DFT results

- HZO (HfZrO4) (P-4m2, #115), pressurized to 16 GPa: GGA-PBE mean atomic volume 10.5 Å³ per atom
- cupric oxide (CuO) (P6_3mc, #186): rev-vdW-DF2 heat of formation -0.57 eV per atom [experiment: CuO (tenorite, C2/c): formation enthalpy -0.8152 eV/atom (298 K)]
- TiTaAl6 (P4/mmm), +1% biaxial strain in the (001) plane: GGA-PBE out-of-plane strain normal to (001) -0.395 %
- hcp Al (P63/mmc): GGA-PBE mean atomic volume 16.6 Å³ per atom [experiment: Al (Fm-3m): volume 16.41 Å³/atom (diffraction)]
- CdSO4 (Cmcm): GGA-PBEsol heat of formation -1.45 eV per atom [experiment: CdSO4 (Pmn21): formation enthalpy -933.4 kJ/mol (single crystal, 298 K)]
- aluminum phosphide (AlP) (R-3m, #166): HSE06@PBE calculated E_g 1.30 eV [experiment: AlP (phase not stated): band gap 2.45 eV (approximate)]
- In2GaN3 (P3m1, #156): PET-OMAD-S (machine-learned potential) elastic stiffness c44 49.72 GPa, Poisson's ratio from the Hill-averaged bulk and shear moduli 0.317, empirically estimated Vickers hardness 8.940 GPa, polycrystalline longitudinal sound velocity 5.746 km/s, v_t (polycrystal) 2.977 km/s, elastic Debye temperature θ_D 410.2 K
- WGeSi (Ibam, #72), under uniaxial strain of -2.4% in the [010] direction: r²SCAN mean atomic volume 14.0 Å³ per atom
- Ge2SSe3 (C2, #5), under uniaxial strain of +0.8% in the [001] direction: r²SCAN frequency of the lowest Γ-point optical mode (negative values denote imaginary frequencies) 58.21 1/cm, orientationally averaged electronic relative permittivity ε_r,∞ 6.170, zero-frequency electronic refractive index (directional average) 2.484
- coesite (silica), (001) biaxial strain, ε_∥ = -4.5%, ε_⊥ = 0: HSE06@PBE calculated E_g 8.08 eV [experiment: unstrained SiO2 (phase not stated): band gap 9.0 eV (indirect)]
- In2PSb (R3m, #160), -2% isotropic strain within the (0001) plane: r²SCAN average DOS within approximately ±0.2 eV of the Fermi level 0.031 states/eV per atom
- TaWS2Se2 (P3m1), +2.4% biaxial strain in the (0001) plane: r2SCAN+rVV10 average DOS within approximately ±0.2 eV of the Fermi level 0.413 states/eV per atom
- HfTi7Si7Ge (Pm), at 4.5 GPa: r²SCAN a-axis length 6.514 Å, cell parameter along the b axis 3.632 Å, lattice constant c 9.996 Å, density 5.496 g/cm³, ⟨d_NN⟩ 2.476 Å, minimum distance from Hf to its nearest neighbors 2.614 Å
- ScWC2 (P6_3/mmc, #194): PET-OMat-S (machine-learned potential) elastic stiffness c44 138.2 GPa, Poisson's ratio from the Hill-averaged bulk and shear moduli 0.224, polycrystalline longitudinal sound velocity 6.856 km/s, v_t (polycrystal) 4.087 km/s, elastic Debye temperature θ_D 602.1 K
- sodium metaphosphate (NaPO3) (R3m, #160): rev-vdW-DF2 reciprocal of the direction-averaged inverse hole effective mass 2.215 m_e
- Ti3SiO8 (Cmmm, #65), sheared by +3.6% between the [010] and [100] axes: GFN1-xTB (tight binding) calculated E_g 1.43 eV